* copper aluminum telluride [Pmm2]: MACE-MPA-0 (machine-learned potential) cell volume per atom 28.3 Å3/atom
* Na2LiMoO3F3 [R3]: PBEsol formation energy -2.49 eV atom⁻¹
* PbSrGe$_{2}$O$_{6}$ [Fm-3m], ε_[111] = +1.5%, uniaxial: r2SCAN energy relative to the unstrained structure 2.810 meV/atom, tension-positive uniaxial stress 5.351 GPa
* RhRbCs$_{2}$O$_{6}$ [Fm-3m]: MS2 (remark: doubtful: it includes the strain energy of another functional's geometry) formation energy -0.63 eV atom⁻¹
* AlGaPAs [P3m1], (0001) biaxial strain, ε = +3%: PBEsol+D3(BJ) m$_{h}$* (harmonic average over directions) 0.204 m₀, energy relative to the unstrained structure 20.63 meV/atom, mean biaxial stress (tension positive) 5.048 GPa
* PbSnO3 [Fd-3m]: r2SCAN cell length a 10.62 Å, mass per unit volume 8.290 g/cc, average distance from each atom to its closest neighbor 2.170 Å, shortest O–neighbor distance in the first coordination shell 2.061 Å, maximum distance from O to its first-shell neighbors 2.061 Å [experiment: a = 10.719 Å (diffraction); PbSnO3 (phase not stated): density = 8.1 g/cm³]
* Al$_{3}$GaP$_{2}$As$_{2}$ [Amm2], (010) biaxial strain, ε = -1.6%: LDA calculated VBM–CBM gap 1.16 eV
* Sn$_{2}$Mn$_{3}$ [Pnma], (001) biaxial strain, ε = -2.25%: PBEsol cell volume per atom 15.3 Å3/atom